GGA-PBEsol run on orthorhombic HgZn3S2Se2 (Amm2) finished: volume = 22.2 Å³/atom
GGA-PBE run on Sc2GaAlO6 (Cm) finished: volume = 11.4 Å³/atom
GGA-PBEsol run on WMoO6 (P4/mmm) finished: volume = 13.7 Å³/atom
SevenNet-0 (machine-learned potential) run on trigonal NbZrTaO6 (P3m1) finished: volume = 10.8 Å³/atom
WC run on orthorhombic HfWRu2 (Pmmm) finished: volume = 15.7 Å³/atom
GGA-PBEsol run on hexagonal Zr3Cu4Ge2 (P-62m) finished: volume = 15.5 Å³/atom
PET-OMat-S (machine-learned potential) run on Gd2CuO4 (I4/mmm) finished: volume = 13.0 Å³/atom; vs measured: volume = 12.85 Å³/atom (diffraction)
revTPSS run on rhombohedral TaNb3N4 (R-3m) finished: volume = 10.7 Å³/atom